Computed values

Compound; Symmetry; observed; Theory; Remark; Result
PbCoSO; Cmcm; -; PBE; -; "mass per unit volume 7.291 g/cc; average nearest-neighbor distance ⟨dNN⟩ 2.239 Å; a-axis length 3.886 Å; unit cell dimension b 12.26 Å; c-axis lattice parameter 6.009 Å; mean distance between the lead site and the 10 closest atoms 3.029 Å"
trigonal InAuSe2; P3m1, trigonal; -; PBE; -; "mass per unit volume 6.564 g/cc; average nearest-neighbor distance ⟨dNN⟩ 2.614 Å; a-axis length 4.372 Å; mean distance between the selenium site and the 4 closest atoms 2.709 Å"
tetragonal Al3Cu; I4/mmm, tetragonal; -; PBE; -; "mass per unit volume 3.934 g/cc; average nearest-neighbor distance ⟨dNN⟩ 2.783 Å; a-axis length 3.937 Å; c-axis lattice parameter 7.872 Å; mean distance between the copper site and the 12 closest atoms 2.783 Å"
InAlO3; R-3c; -; PBEsol; -; "mass per unit volume 6.331 g/cc; average nearest-neighbor distance ⟨dNN⟩ 1.943 Å; a-axis length 5.182 Å; c-axis lattice parameter 12.84 Å; mean distance between the indium site and the 3 closest atoms 2.070 Å"
CsCl-type RuHf; -; a = 3.225 Å (diffraction); PBE; -; "mass per unit volume 13.63 g/cc; average nearest-neighbor distance ⟨dNN⟩ 2.807 Å; a-axis length 3.241 Å; mean distance between the hafnium site and the 8 closest atoms 2.807 Å"
ZrSiC2; R3m; -; PBE; -; "mass per unit volume 4.419 g/cc; average nearest-neighbor distance ⟨dNN⟩ 1.983 Å; a-axis length 3.314 Å; c-axis lattice parameter 16.98 Å; mean distance between the zirconium site and the 4 closest atoms 2.159 Å"
TiNbCo6; P-6m2; -; PBEsol; doubtful; "mass per unit volume 8.984 g/cc; average nearest-neighbor distance ⟨dNN⟩ 2.463 Å; c-axis lattice parameter 4.097 Å"
trigonal GeHg2SnO5; P3m1, trigonal; -; r²SCAN+D3(BJ); -; "mass per unit volume 8.543 g/cc; average nearest-neighbor distance ⟨dNN⟩ 2.144 Å; a-axis length 3.055 Å; c-axis lattice parameter 16.17 Å; mean distance between the germanium site and the 6 closest atoms 1.979 Å"
Na2H2BiI; Pm; -; PBE; -; "mass per unit volume 4.237 g/cc; average nearest-neighbor distance ⟨dNN⟩ 2.324 Å; a-axis length 5.024 Å; unit cell dimension b 4.282 Å; c-axis lattice parameter 7.064 Å; lattice parameter β (conventional cell) 98.14 °"
hexagonal Ru3LiSi2; P6/mmm, hexagonal; -; PBEsol; -; "mass per unit volume 6.584 g/cc; average nearest-neighbor distance ⟨dNN⟩ 2.529 Å; a-axis length 5.364 Å; c-axis lattice parameter 3.707 Å; mean distance between the lithium site and the 20 closest atoms 3.256 Å"
cubic Ti3Sb; Pm-3n, cubic; a = 5.219 Å (Cr3Si type (A15)); r2SCAN; -; "mass per unit volume 6.242 g/cc; average nearest-neighbor distance ⟨dNN⟩ 2.680 Å; a-axis length 5.207 Å; mean distance between the antimony site and the 12 closest atoms 2.911 Å"
LiAsF6; R-3; a = 5.016, c = 13.028 Å (powder XRD); r2SCAN; -; "mass per unit volume 3.051 g/cc; average nearest-neighbor distance ⟨dNN⟩ 1.792 Å; a-axis length 8.281 Å; c-axis lattice parameter 5.384 Å; mean distance between the lithium site and the 12 closest atoms 2.701 Å"
Al8P5As2Sb; R3m; -; PBEsol; -; "mass per unit volume 3.030 g/cc; average nearest-neighbor distance ⟨dNN⟩ 2.395 Å; a-axis length 3.959 Å; c-axis lattice parameter 77.77 Å; mean distance between the aluminum site and the 4 closest atoms 2.429 Å"
L10 AuAg; P4/mmm; -; PBE; -; "mass per unit volume 14.21 g/cc; average nearest-neighbor distance ⟨dNN⟩ 2.909 Å"
HfWN2; Pmm2; -; PBE; -; "mass per unit volume 14.68 g/cc; average nearest-neighbor distance ⟨dNN⟩ 2.217 Å"
3R-CaGe2; -; -; PBEsol; -; "mass per unit volume 4.360 g/cc; average nearest-neighbor distance ⟨dNN⟩ 2.716 Å; a-axis length 3.955 Å; c-axis lattice parameter 15.63 Å; minimum nearest-neighbour distance for Ca 3.068 Å"